{"formula": "AlBN2", "case": "sheet", "xc": "PBEsol", "ionization energy [eV]": 5.3}
{"formula": "CdHgBe2S4", "sg": "P3m1", "case": "(11-20) surface, 9.3 Å film", "xc": "r2SCAN+D3(BJ)-ATM", "remark": "doubtful: it includes the strain energy of another functional's geometry", "surface energy γ [J m⁻²]": 0.2}
{"formula": "(110)-oriented tetragonal ScYN2 surface", "sg": "P4/mmm", "case": "film 11.7 angstroms in thickness", "xc": "PBEsol", "surface energy γ [J m⁻²]": 1.0}
{"formula": "cubic Sn3N4", "sg": "I-43d", "xc": "r2SCAN", "empirically predicted hardness H_V [GPa]": 7.326, "observed": "Sn3N4 (Fd-3m): Vickers hardness = 11 GPa (load 1 N)"}